Calculated properties

compound & space group & case & theory & remark & result & experiment \\
\hline
MnInF6 & R-3m, rhombohedral & - & HISS & doubtful & computed band-gap energy 0.6 eV & - \\
TiCo2As2 & P-3m1 & +1% uniaxial strain along [1-100] & MACE-MPA-0 (machine-learned potential) & - & cell volume per atom 15 Å³/atom & - \\
LaRu2GeSi & I4mm, tetragonal & +0.75% biaxial strain in the (001) plane & r²SCAN & - & a-axis lattice constant 4.298 Å; cell length c 10.00 Å; crystallographic density Dx 7.943 g cm⁻³; mean nearest-neighbor separation 2.570 Å; shortest Ru–neighbor distance in the first coordination shell 2.378 Å; d_max from Ru to its first coordination shell 2.457 Å & - \\
In3AlN2Sb2 & Cm, monoclinic & - & r²SCAN & - & crystallographic density Dx 5.961 g cm⁻³; mean nearest-neighbor separation 2.252 Å; a-axis lattice constant 15.53 Å; length of lattice vector b 3.329 Å; cell length c 7.618 Å; angle between the a and c axes of the conventional cell 114.6 deg & - \\
CaNb2O5 & Pmmn, orthorhombic & - & r²SCAN & - & cell volume per atom 14 Å³/atom & - \\
Zr2PdS6 & P-1, triclinic & - & SCAN0 & - & computed Eg^dir 2.601 eV & - \\
Tc3Si2Te6 & P-31c & - & r²SCAN & doubtful: a missing or small moment may come from starting with too little spin, or none & formation energy from the elements 0.0 eV per atom & - \\
Ge4SF6 & R3, rhombohedral & - & rev-vdW-DF2 & - & harmonic mean of the directional hole effective masses 1.290 m₀ & - \\
In7P4Sb3 & R3m, rhombohedral & - & r²SCAN & - & crystallographic density Dx 5.175 g cm⁻³; mean nearest-neighbor separation 2.627 Å; a-axis lattice constant 4.369 Å; cell length c 75.28 Å; average nearest-neighbor distance at the 4-coordinate In site 2.684 Å & - \\
Zr4FeCu3 & Pmmm, orthorhombic & - & MACE-MPA-0 (machine-learned potential) & - & cell volume per atom 17 Å³/atom & - \\
Rh2CuNiAl2 & Cmcm, orthorhombic & - & LDA & doubtful: it includes the strain energy of another functional's geometry & ΔE vs. Fmm2 order -14.57 meV/atom & - \\
CoAl2SO8 & Cmmm, orthorhombic & - & HSE06 & - & crystallographic density Dx 4.529 g cm⁻³; mean nearest-neighbor separation 1.710 Å; a-axis lattice constant 5.864 Å; length of lattice vector b 6.229 Å; cell length c 5.479 Å; average nearest-neighbor distance at the 6-coordinate S site 1.658 Å & - \\
C20H17N3O3 & P1, triclinic & at 1 GPa & HSE06+D3(BJ) & doubtful: the cell isn't fully relaxed & computed band-gap energy 4.2 eV & - \\
Ba2Mg6PbSi2 & Cm, monoclinic & - & BLYP & - & density of states within about 0.4 eV of the Fermi energy 0.371 states/eV per atom & - \\
Y3GaO6 & Cmc21 & - & r²SCAN & - & computed band-gap energy 4.4 eV & band gap 5.49 eV (powder, UV-visible absorption) \\
Ti2VTe4 & P-1, triclinic & - & r²SCAN & - & density of states within about 0.4 eV of the Fermi energy 0.422 states/eV per atom; electron spin polarization in an energy window around EF 69.89 %; largest local spin magnetic moment μ_spin 2.522 μB & - \\